Computed values

Co3 Ir3 Ni2 Si4 (I-42m)
functional: r2SCAN
ρ_calc: 10.35 g/cm3
mean nearest-neighbour distance: 2.314 Å
cell length a: 5.426 Å
c lattice constant: 10.71 Å
mean bond length at the Ir site for 4-fold coordination: 2.377 Å
mean bond length at the Co site for 4-fold coordination: 2.322 Å

Al2 Ga1 N6 Sc3 (P3m1)
functional: r2SCAN
remark: doubtful: two programs disagree under PBEsol
c-axis lattice thermal conductivity at 300 K: 21.67 W/m-K

ordered AlP0.5Sb0.5 (Pmc2_1)
functional: PBEsol
mean atomic volume: 24 Å3/atom

CsSrTlI6 (P312)
functional: HSE06
calculated smallest direct gap: 1.815 eV

sodium phosphide (P6/mmm)
functional: PBEsol
E_form: -0.3 eV atom⁻¹
experiment: Na3P (Na3As type, P63/mmc): formation enthalpy -32 kcal/mol

Hf2WSe2Te4 (P3m1)
functional: r2SCAN+rVV10
E_form: -0.8 eV atom⁻¹

ordered Zr0.5Ti3.5CN (Imm2)
functional: OFR2
E_form: -1.1 eV atom⁻¹

Ti1 V1 W1 (P4/nmm)
functional: AM05
calculated band gap: 0.0 eV

Ge3 Hf1 O8 (P2/m)
functional: HSE12s
calculated band gap: 3.9 eV

In2Ga2AlSb5 (Imm2)
functional: r2SCAN+D3(BJ)-ATM
mean atomic volume: 31 Å3/atom

B2 Rh3 Sc1 (P6/mmm), +3% [0001]/[1-100] shear strain
functional: HSE06
softest optical mode frequency at q = 0 (negative if unstable): -28.24 cm-1

hafnium indium carbide MAX phase
functional: PBEsol
remark: without LO-TO splitting
highest-frequency Γ mode without LO–TO splitting: 615 cm-1

pyrite palladium diselenide
functional: HISS
mean atomic volume: 20 Å3/atom
experiment: PdSe2 (Pbca): volume 21.20 Å³/atom (diffraction)

ordered Cd0.5Zn0.5GeBi2 (I-4), -1.5% (001) biaxial strain
functional: r2SCAN
cell length a: 6.372 Å
c lattice constant: 12.93 Å
ρ_calc: 7.333 g/cm3
mean nearest-neighbour distance: 2.748 Å
minimum first-shell distance around Bi: 2.722 Å
longest Bi–neighbour distance in the first coordination sphere: 2.857 Å

Ag2 Br6 Ru1 (R-3)
functional: PBE0
total magnetic moment per atom: 0.2 μ_B/atom

ordered Hg0.5Cd0.5Se (Pmc2_1)
functional: HSE06
calculated band gap: 0.7 eV